orthorhombic In2TeS in #46 | GGA-PBEsol (remark: without LO-TO splitting) | highest-frequency Γ mode without LO–TO splitting 297 cm^-1
monoclinic arsenic telluride in #12, +1.6% strain along [100], no Poisson relaxation | PBE+D3(BJ) (remark: without LO-TO splitting) | highest-frequency Γ mode without LO–TO splitting 192 cm^-1; vs measured: unstrained As2Te3 (alpha, monoclinic, C2/m): highest zone-centre phonon = 200 cm⁻¹ (powder, 300 K, Raman spectroscopy)
B2 IrAl in Pm-3m, -2% uniaxial strain along [111] | MACE-MPA-0 (machine-learned potential) (remark: without LO-TO splitting) | highest-frequency Γ mode without LO–TO splitting 295 cm^-1
Cd5S2Se2Te in I-4m2, -3% uniaxial strain along [001] | PET-OMat-S (machine-learned potential) (remark: without LO-TO splitting) | highest-frequency Γ mode without LO–TO splitting 247 cm^-1
Sb2Te3 in R-3m, at 1.5 GPa | r2SCAN+rVV10 (remark: without LO-TO splitting) | highest-frequency Γ mode without LO–TO splitting 176 cm^-1; vs measured: Sb2Te3 (rhombohedral, R-3m) at ambient pressure: highest zone-centre phonon = 165 cm⁻¹ (Raman spectroscopy)
tetragonal perovskite potassium niobate, -0.75% uniaxial strain parallel to [110] | r2SCAN+D3(BJ)-ATM (remark: without LO-TO splitting) | highest-frequency Γ mode without LO–TO splitting 618 cm^-1; vs measured: unstrained KNbO3 (orthorhombic perovskite, Amm2): highest zone-centre phonon = 602 cm⁻¹ (ceramic, 300 K, Raman scattering)
cadmium fluoride, 2D slab, uniaxial Δa/a0 = +3.2% at fixed transverse dimensions, with a the shortest lattice vector | PET-OMat-S (machine-learned potential) (remark: without LO-TO splitting) | highest-frequency Γ mode without LO–TO splitting 287 cm^-1
tetragonal indium gallium antimonide InGa2Sb3 in #119, +1.2% equibiaxial strain in (100) | r²SCAN (remark: without LO-TO splitting) | highest-frequency Γ mode without LO–TO splitting 210 cm^-1
PbSiP2 in P3m1, at 4 GPa | CHGNet 0.3.0+D3(BJ) (machine-learned potential) (remark: doubtful: it relaxed to a cell whose proportions differ from the given one's by over 8%; without LO-TO splitting) | highest-frequency Γ mode without LO–TO splitting 418 cm^-1
NiO in Fm-3m, at 5 GPa | MACE-MPA-0 (machine-learned potential) (remark: without LO-TO splitting) | highest-frequency Γ mode without LO–TO splitting 293 cm^-1; vs measured: NiO (Fm-3m): highest zone-centre phonon = 399 cm⁻¹ (at room temperature, by infrared reflectivity, on a single crystal)
cubic double perovskite BYNO, -0.5% equibiaxial strain in (111) | GGA-PBE (remark: without LO-TO splitting) | highest-frequency Γ mode without LO–TO splitting 781 cm^-1; vs measured: unstrained Ba2YNbO6 (Fm-3m): highest zone-centre phonon = 806 cm⁻¹ (powder, Raman)
ScNiZn in Cmcm | GGA-PBEsol (remark: without LO-TO splitting) | highest-frequency Γ mode without LO–TO splitting 249 cm^-1
trigonal Zr4Al2CN in #164 | GGA-PBEsol (remark: without LO-TO splitting) | highest-frequency Γ mode without LO–TO splitting 588 cm^-1
In3GaNSb3 in Amm2 | PET-MAD-S 1.6 (machine-learned potential) (remark: without LO-TO splitting) | highest-frequency Γ mode without LO–TO splitting 456 cm^-1
trigonal niobium tantalum oxide NbTa2O6 in #164, -1.2% equibiaxial strain in (0001) | GGA-PBE (remark: without LO-TO splitting) | highest-frequency Γ mode without LO–TO splitting 598 cm^-1
hcp aluminum in #194, (0001)-plane biaxial strain: +1%, cell clamped out of plane | rVV10 (remark: without LO-TO splitting) | highest-frequency Γ mode without LO–TO splitting 303 cm^-1
BiSbS3, 2D slab, lattice parameters set to BiSbSe3 values | PET-MAD-S 1.6+D3(BJ) (machine-learned potential) (remark: without LO-TO splitting) | highest-frequency Γ mode without LO–TO splitting 256 cm^-1
Mg5S2Se2Te in I-4m2 | PET-OMAD-S+D3(BJ) (machine-learned potential) (remark: without LO-TO splitting) | highest-frequency Γ mode without LO–TO splitting 350 cm^-1
Ag3Cl2Br in P-6m2, on the lattice of Na3Cl2Br | MACE-MPA-0 (machine-learned potential) (remark: without LO-TO splitting) | highest-frequency Γ mode without LO–TO splitting 183 cm^-1
Al2SeS, 2D slab, lattice parameters set to Ga2SeS values | PET-OMAD-S (machine-learned potential) (remark: without LO-TO splitting) | highest-frequency Γ mode without LO–TO splitting 466 cm^-1
cubic vanadium carbide | optB86b-vdW (remark: without LO-TO splitting) | highest-frequency Γ mode without LO–TO splitting 556 cm^-1
MgGe3Zn2O6 in P3m1 | SevenNet-0 (machine-learned potential) (remark: without LO-TO splitting) | highest-frequency Γ mode without LO–TO splitting 564 cm^-1
monoclinic Ga3Al5N3As5 in #8 | PET-OMat-S (machine-learned potential) (remark: without LO-TO splitting) | highest-frequency Γ mode without LO–TO splitting 663 cm^-1
GeSiO4 in C2221, -1% biaxial strain in the (010) plane | GGA-PBEsol (remark: without LO-TO splitting) | highest-frequency Γ mode without LO–TO splitting 1086 cm^-1